DFT results

- BaFeIrO₆ (space group P312), at 1.5 GPa: r²SCAN-L (remark: doubtful) atomic volume 14.1 Å³/atom
- As₂GeZn (space group Ama2): DFT (r2SCAN) atomic volume 22.7 Å³/atom; vs observed: As2GeZn (I-42d): volume = 22.40 Å³/atom (diffraction)